## PbHF (space group No. 216)
PBE results
cell volume per atom: 17.3 Å3/atom

## PbCO3 (space group No. 160)
MACE-MPA-0 (machine-learned potential) results
cell volume per atom: 14.1 Å3/atom
lab value: PbCO3 (Pnma): volume 13.50 Å³/atom (diffraction)

## ScCuSi (space group No. 189)
PBEsol results
cell volume per atom: 15.1 Å3/atom

## ZrNbF6 (space group Fm-3m)
SevenNet-l3i5 (machine-learned potential) results
cell volume per atom: 19.1 Å3/atom

## TaNbN2 (space group P-6)
PET-MAD-S 1.6 (machine-learned potential) results
cell volume per atom: 11.5 Å3/atom

## ordered KTa0.5Nb0.5O3 (space group No. 225)
r2SCAN+D3(BJ)-ATM results
cell volume per atom: 12.7 Å3/atom

## Au2NiAg (space group No. 216)
EAM (force field) results
cell volume per atom: 15.7 Å3/atom

## wurtzite AlAs
PBEsol results
cell volume per atom: 22.9 Å3/atom
lab value: AlAs (F-43m): volume 22.67 Å³/atom (diffraction)

## rock-salt TiN (space group Fm-3m), +1.6% uniaxial strain along [001]
GFN1-xTB (tight binding) results
cell volume per atom: 9.2 Å3/atom
lab value: unstrained TiN (Fm-3m): volume 9.49 Å³/atom (diffraction)

## TiAg (space group Pm-3m)
PBEsol results
cell volume per atom: 16.9 Å3/atom
lab value: TiAg (P4/mmm): volume 17.17 Å³/atom (diffraction)

## PdFe2 (space group No. 71)
vdW-DF2 results
remark: doubtful: it relaxed to a cell whose proportions differ from the given one's by over 8%
cell volume per atom: 14.6 Å3/atom

## cubic CsPbF3 (space group Pm-3m)
PET-OMat-S (machine-learned potential) results
cell volume per atom: 23.5 Å3/atom
lab value: volume 22.12 Å³/atom (diffraction)

## gamma-CuBr, +2% uniaxial strain along [111]
optB86b-vdW results
cell volume per atom: 22.8 Å3/atom
lab value: unstrained CuBr (F-43m): volume 23.09 Å³/atom (diffraction)

## tetragonal perovskite PbTiO3
PBEsol results
cell volume per atom: 12.6 Å3/atom
lab value: volume 12.68 Å³/atom (298 K, diffraction)

## PdSb3 (space group No. 204)
PBEsol results
cell volume per atom: 26.2 Å3/atom

## GeO2 (space group C2221)
PET-OMAD-S (machine-learned potential) results
cell volume per atom: 16.3 Å3/atom
lab value: GeO2 (P42/mnm): volume 9.26 Å³/atom (diffraction)

## ordered Sc0.5Al0.5N (space group No. 123), -1% uniaxial strain along [100]
RPBE results
cell volume per atom: 10.3 Å3/atom

## BaPbZr2O6 (space group No. 38), +1.2% biaxial strain in the (001) plane
PBEsol results
cell volume per atom: 14.8 Å3/atom

## ordered GaTe0.25Se0.25S0.5 (space group No. 156), +0.8% biaxial strain in the (0001) plane
PET-MAD-S 1.6+D3(BJ) (machine-learned potential) results
cell volume per atom: 24.4 Å3/atom

## SnF2 (space group No. 92), +0.8% uniaxial strain along [100]
PET-OMat-S (machine-learned potential) results
cell volume per atom: 19.4 Å3/atom
lab value: unstrained SnF2 (P212121): volume 18.11 Å³/atom (diffraction)

## ordered Ga0.5In0.5N (space group No. 166)
PBE results
cell volume per atom: 11.4 Å3/atom

## TaNi3GeSi3 (space group No. 6), +0.75% biaxial strain in the (001) plane
revTPSS results
cell volume per atom: 13.2 Å3/atom

## ordered PbGe0.5Sn0.5 (space group No. 156), at 1 GPa
PBE results
cell volume per atom: 35.5 Å3/atom

## ordered InSe0.25S0.75 (space group No. 6)
r2SCAN results
cell volume per atom: 25.6 Å3/atom

## B1 ZrN
r2SCAN results
cell volume per atom: 12.1 Å3/atom
lab value: volume 11.99 Å³/atom (diffraction)

## LaIn2N3 (space group No. 164), P-3m1 order with 17% unlike pairs
PBEsol results
cell volume per atom: 14.3 Å3/atom

## GaAl2As2P (space group No. 156)
r2SCAN+D4 results
cell volume per atom: 21.8 Å3/atom

## ZnAu2PbSn2 (space group No. 160)
r2SCAN results
cell volume per atom: 24.3 Å3/atom

## Sn (space group R-3)
r2SCAN results
cell volume per atom: 31.4 Å3/atom
lab value: Sn (I41/amd): volume 27.05 Å³/atom (diffraction)

## ordered In0.625Ga0.375 (space group No. 12)
PBEsol results
cell volume per atom: 22.9 Å3/atom

## NbAs2 (space group No. 12)
PBE results
cell volume per atom: 18.4 Å3/atom
lab value: volume 18.01 Å³/atom (295 K, diffraction)

## TiVO4 (space group No. 30), -3.6% biaxial strain in the (100) plane
MACE-MPA-0 (machine-learned potential) results
cell volume per atom: 10.0 Å3/atom